Simulation summary

compound & space group & case & experiment & functional & phonon-limited basal-plane resistivity at 300 K [micro-ohm cm] & ρc (phonon-limited, 300 K) [micro-ohm cm] & electron-phonon coupling strength λ & electron mean free path at 300 K [nm] \\
\hline
bcc elemental tantalum & - & +1.5% biaxial strain in the (001) plane & unstrained Ta (Im-3m): electron–phonon coupling constant 0.65; unstrained Ta (bcc, Im-3m): resistivity 12.4 μΩ cm (293 K), resistivity 12.45 μΩ cm (298 K) & r²SCAN & 15.82 & 14.81 & 1.062 & 3.193 \\
hcp Zn & P63/mmc & - & resistivity 5.89 μΩ cm (single crystal, in the basal plane, 293 K), resistivity 6.1 μΩ cm (single crystal, along c), electron–phonon coupling constant 0.37 (recommended thermodynamic lambda) & r²SCAN & 5.534 & 5.426 & 0.379 & 18.70 \\
rock-salt zirconium(III) nitride & Fm-3m & +2.4% biaxial strain in the (001) plane & unstrained ZrN (Fm-3m): resistivity 20 μΩ cm (ceramic), electron–phonon coupling constant 0.627 (by McMillan's formula from the critical temperature); unstrained ZrN (fcc, Fm-3m): resistivity 21 μΩ cm & GGA-PBEsol & 15.47 & 11.18 & 0.784 & 5.106 \\
tetragonal LaRu2P2 & I4/mmm & - & resistivity 110 μΩ cm (in the basal plane, 300 K, as recorded in the Material Properties Open Database) & GGA-PBEsol & 68.86 & 18.66 & 0.680 & 3.900 \\
fluorite-type AuGa2 & - & +1.5% biaxial strain in the (001) plane & unstrained AuGa2 (Fm-3m): resistivity 13 μΩ cm (295 K, quoted from Jan et al.); unstrained AuGa2 (fluorite, Fm-3m): electron–phonon coupling constant 0.442 (single crystal, by McMillan's formula, from measured Tc, assuming mu* = 0.1) & GGA-PBEsol & 9.469 & 10.37 & 0.525 & 11.18 \\
hcp elemental magnesium & P6_3/mmc & at 8 GPa & Mg (P63/mmc) at ambient pressure: resistivity 4.55 μΩ cm (single crystal, in the basal plane, 298 K), resistivity 3.77 μΩ cm (single crystal, along c, 291 K); Mg (hcp, P63/mmc) at ambient pressure: electron–phonon coupling constant 0.29 (tunnelling, proximity tunnel effect) & GGA-PBEsol & 2.984 & 2.649 & 0.171 & 35.29 \\
B2 CoAl & Pm-3m & -1% biaxial strain in the (001) plane & unstrained CoAl (Pm-3m): resistivity 14 μΩ cm (295 K); unstrained CoAl (Pm-3m): resistivity 16.6 μΩ cm & GGA-PBEsol & 3.983 & 3.760 & 0.066 & 62.52 \\
AlB2-type zirconium boride & P6/mmm & - & resistivity 9.2 μΩ cm (AlB2 type, 293 K), resistivity 10 μΩ cm (AlB2-type hexagonal, ceramic, 300 K, four-probe ac resistivity) & r²SCAN & 4.826 & 5.899 & 0.126 & 47.42 \\
epsilon-hafnium(II) hydride & - & - & - & r²SCAN & 13.11 & 13.43 & 0.228 & 15.47 \\